Simulation summary

Q: What does PET-MAD-S 1.6 (machine-learned potential) give for A15 PdTi₃?
A: The V/N is 16.1 Å³ per atom.

Task: estimate the optB86b-vdW result for VBa₂O₄ (I4/mmm).
Answer: calculated VBM–CBM gap 0.00 eV

Task: estimate the r2SCAN result for barium titanium trisulfide (C2/m).
Answer: V/N 23.4 Å³ per atom
When BaTiS3 (P63/mmc) is measured, the volume is 22.92 Å³/atom (diffraction).

Q: What does r2SCAN give for CuAu₂SiTe₄ (I4̄)?
A: The lowest Γ-point phonon frequency excluding acoustic modes (imaginary reported as negative) is 29.53 1/cm.

Task: estimate the LAK result for VTiC₂ (R3̄m).
Answer: V/N 9.7 Å³ per atom

Q: What does r2SCAN give for AgSnGaF6 (P312) (at 20 GPa) (remark: without LO-TO splitting)?
A: The highest optical phonon frequency at Γ is 588 1/cm.

Q: What does vdW-DF give for MnZrCa₂O₆ (Fm3̄m) (fixed Sr₂ZrMnO₆ cell)?
A: The net magnetization is 0.30 Bohr magnetons per atom.

Q: What does HSE06 give for Al₄CuCoTa₄ (Amm2)?
A: The net magnetization is 0.19 Bohr magnetons per atom.